DFT results

compound; space group; system; method; remark; result; expt.
tantalum pentoxide (Ta2O5); Cmmm, orthorhombic; nitrogen dopant on an oxygen site (site 2 of 3), 3.33% N-doped; GGA-PBE; -; "net magnetic moment of the simulation cell (spin only) 1 μ_B; largest local magnetic moment (spin contribution) 0.510 μ_B"; -
Zn5CdO6; P3m1, trigonal; lithium dopant on a zinc site (site 1 of 5), site fraction 1/15; GGA-PBE; -; "lattice parameter a 3.312 angstrom; length of lattice vector c 16.30 angstrom; ⟨d⟩ from the doped site to its 4 NNs 2.027 angstrom; atomic volume change ΔΩ/Ω0 -0.893 %"; -
ordered GaTe0.5Se0.5; P63mc, hexagonal; sheet, 2-layer-thick film; HSE06@PBE; -; calculated band gap Eg 1.66 eV; GaTe0.5Se0.5 (alloy, monoclinic, C2/m): band gap = 1.8 eV (nanostructure, photoluminescence)
ZnCdMg2O4; Cm, monoclinic; neutral magnesium antisite on the cadmium site, 32-atom supercell, referenced to the pure elements; GGA-PBE; -; energy of formation -3.38 eV; -
manganese sulfide (MnS); Fm-3m, cubic; (001)-oriented surface, 9.9 Å slab; GGA-PBEsol; not the ground state; electron work function 4.05 eV; -
HfO2; Pca21; (100) surface, 5.2 Å film; DFT-LDA; doubtful: it includes the strain energy of another functional's geometry; surface energy per unit area 1.78 J/m²; -
Cu3Ni2Co; Pmmm, orthorhombic; (110)-oriented surface, 6.2 Å slab; GGA-PBEsol; doubtful: it includes the strain energy of another functional's geometry; surface energy per unit area 2.35 J/m²; -
ordered Zr0.5Ti0.5O2; Pmc21, orthorhombic; (110)-oriented surface, 10.8 Å slab; GGA-PBE; -; "average nearest-neighbor distance 1.892 angstrom; extent of the slab's atomic coordinates along the surface normal 9.506 angstrom; minimum atomic pair distance r_min 1.802 angstrom"; -
MoGeSi; Fdd2, orthorhombic; (010)-oriented surface, 6.6 Å slab; PET-MAD-S 1.6 (machine-learned potential); -; surface energy per unit area 1.72 J/m²; -
Zr; -; (0001) film, about 8 Å thick; GGA-PBE; -; "lattice parameter a 5.044 angstrom; average nearest-neighbor distance 2.987 angstrom; thickness between the outermost atoms 5.927 angstrom"; -
Lu2Si3N4O3; P-421m, tetragonal; (100)-oriented surface, 3.8 Å slab; GGA-PBE; -; "average nearest-neighbor distance 1.775 angstrom; extent of the slab's atomic coordinates along the surface normal 2.273 angstrom; minimum atomic pair distance r_min 1.642 angstrom"; -
Zr2NbC2N; P-3m1; -; GGA-PBEsol; -; lowest zone-center optical phonon frequency (negative if imaginary) 144.8 1/cm; -
GaAl5Se6; -; sheet; GGA-PBE; doubtful; ionisation energy 5.73 eV; -
ReW4; R-3m, rhombohedral; (0001)-oriented surface, 4.5 Å slab; GGA-PBEsol; -; surface energy per unit area 4.01 J/m²; -
ZnCdSSe; Cm, monoclinic; thallium dopant on a cadmium site (next to 4 Se), ε_biaxial = +1.5%, strain plane (11-20) in the ordered-cell basis, Tl doping level 25%; DFT-LDA; -; "lattice parameter a 7.008 angstrom; lattice parameter b 3.865 angstrom; length of lattice vector c 13.46 angstrom; ⟨d⟩ from the doped site to its 4 NNs 2.908 angstrom; atomic volume change ΔΩ/Ω0 -1.577 %"; -
normal spinel zinc orthostannate; -; -; r²SCAN; -; lattice parameter a 8.658 angstrom; a = 8.627 Å (cubic)
wurtzite zinc selenide; P63mc, hexagonal; (10-10)-oriented surface, 3.5 Å slab; GGA-PBE; -; conduction band minimum below the vacuum level 3.04 eV; ZnSe (F-43m): electron affinity = 4.09 eV (300 K)
In3PAs2; I-4m2, tetragonal; neutral interstitial arsenic, biaxially strained by -1.5% in the (001) plane, supercell of 30 atoms, pure-element chemical potentials; GGA-PBE; doubtful: it includes the strain energy of another functional's geometry; energy of formation 3.03 eV; -
V3TiO8; Cm, monoclinic; -; r²SCAN; doubtful: it includes the strain energy of another functional's geometry; energy of mixing ΔE_mix (reference states: VO2 and TiO2, both in space group C2/m) 17.82 meV/atom; -
GaSc2N3; P-3m1, trigonal; (10-10)-oriented surface, 5.5 Å slab; GGA-PBE; -; "average nearest-neighbor distance 1.969 angstrom; extent of the slab's atomic coordinates along the surface normal 5.108 angstrom; minimum atomic pair distance r_min 1.861 angstrom"; -
Ti4N4Cl3Br; Fmm2, orthorhombic; -; PBE+D3(BJ); -; "G_Hill 34.23 GPa; isotropic Young's modulus in the Voigt–Reuss–Hill (VRH) scheme 82.34 GPa; isotropic Poisson ratio (VRH) 0.203"; -
Zn2Cd2Te3Se; R3m, rhombohedral; -; PET-OMAD-S (machine-learned potential); -; "second-order elastic constant C44 15.08 GPa; frequency of the highest optical mode at Γ in the computed cell 215.4 1/cm; isotropic Poisson ratio (VRH) 0.333; polycrystalline longitudinal elastic wave velocity vl 3.486 km/s; speed of sound (shear waves, polycrystal) 1.745 km/s; Debye characteristic temperature from elastic data 188.6 K"; -
InPt4Sb; C2/m, monoclinic; (010)-oriented surface, 4.0 Å slab; GGA-PBEsol; doubtful; extent of the slab's atomic coordinates along the surface normal 2.529 angstrom; -
hcp Ru; P63/mmc; neutral Ru interstitial, 36-atom cell, from the pure elements; GFN1-xTB (tight binding); -; energy of formation 7.26 eV; -